DFT results

With DFT-PBE, we obtain for Ga2AlAs3 (Cm) a formation energy from the elements of -0.39 eV per atom.
With WC, we obtain for cubic BAs (F-43m) a formation energy from the elements of -0.05 eV per atom.
Calculations on A15 Zr3Sn (Pm-3n) with revPBE (remark: doubtful: it includes the strain energy of another functional's geometry) yield a formation energy from the elements of -0.33 eV per atom.
Calculations on GaSc2N3 (P-3m1) with PET-OMAD-S (machine-learned potential) yield a formation energy from the elements of -1.44 eV per atom.
With DFT-PBEsol, we obtain for In2Al2PBi3 (Pmm2) a formation energy from the elements of 0.01 eV per atom.
Calculations on low quartz (SiO2) with LAK yield a formation energy from the elements of -3.07 eV per atom. In experiments on it, the formation enthalpy is -910.7 kJ/mol (low quartz (α), 298 K).
With MACE-MPA-0+D3(BJ) (machine-learned potential), we obtain for Sn2PbSiO8 (C2) a formation energy from the elements of -1.80 eV per atom.
Calculations on Sr3HfTi2O9 (Cmmm) with DFT-PBE (remark: doubtful: it includes the strain energy of another functional's geometry) yield a formation energy from the elements of -3.16 eV per atom.
Calculations on Pr2Mn9B2C4 (P6/mmm) with DFT-PBE yield a formation energy from the elements of 0.01 eV per atom.
Calculations on CsFeMo2O8 (P-3m1) with SCAN yield a formation energy from the elements of -2.14 eV per atom.
Calculations on Ta2O5 (Pbam) with DFT-PBE yield a formation energy from the elements of -2.78 eV per atom. Experimentally, Ta2O5 (phase not stated) has a formation enthalpy of -488.8 kcal/mol (298 K, combustion calorimetry).
Calculations on ordered Mg0.4Hg0.6Te (Imm2) with SevenNet-l3i5 (machine-learned potential) yield a formation energy from the elements of -0.45 eV per atom.
With PET-OMat-S+D3(BJ) (machine-learned potential), we obtain for beta-Si3N4 (P63/m) a formation energy from the elements of -1.28 eV per atom. Experimentally, Si3N4 (P63/m) has a formation enthalpy of -828 kJ/mol (powder, 298.15 K, fluorine combustion calorimetry).
With AM05, we obtain for a sheet of ZrSnO4 a formation energy from the elements of -2.23 eV per atom.
With RPBE, we obtain for HfN (P6_3/mmc) (NiAs-type before relaxation) (remark: doubtful: it includes the strain energy of another functional's geometry) a formation energy from the elements of -1.39 eV per atom. Experiment gives HfN (cubic, Fm-3m) a formation enthalpy of -88.24 kcal/mol.
Calculations on ordered WS0.5Se1.5 (P-3m1) with DFT (LDA) (remark: doubtful: it includes the strain energy of another functional's geometry) yield a formation energy from the elements of -0.69 eV per atom.
Calculations on ordered Cd0.5Zn0.5Cl2 (C2/m) with PET-OMAD-S+D3(BJ) (machine-learned potential) yield a formation energy from the elements of -1.17 eV per atom.
Calculations on HfSiC2 (P3m1) (P3m1-ordered, unlike-pair fraction 12%) with MACE-MPA-0 (machine-learned potential) yield a formation energy from the elements of -0.15 eV per atom.
With r2SCAN+D3(BJ), we obtain for CdZnGa4O8 (C2/m) (remark: doubtful: it includes the strain energy of another functional's geometry) a formation energy from the elements of -1.84 eV per atom.
With DFT (r2SCAN), we obtain for Hf2NbTi3C6 (C2/m) a formation energy from the elements of -1.03 eV per atom.
Calculations on YScN2 (P4/mmm) with DFT (LDA) yield a formation energy from the elements of -2.11 eV per atom.
Calculations on W2Se3Te (P-3m1) with PBE+D3(BJ) yield a formation energy from the elements of -0.41 eV per atom.
Calculations on GaB4N3As2 (Cm) with r2SCAN+D3(BJ) yield a formation energy from the elements of -0.27 eV per atom.
With DFT-PBEsol, we obtain for PtAuSn6Bi2 (C2) a formation energy from the elements of -0.18 eV per atom.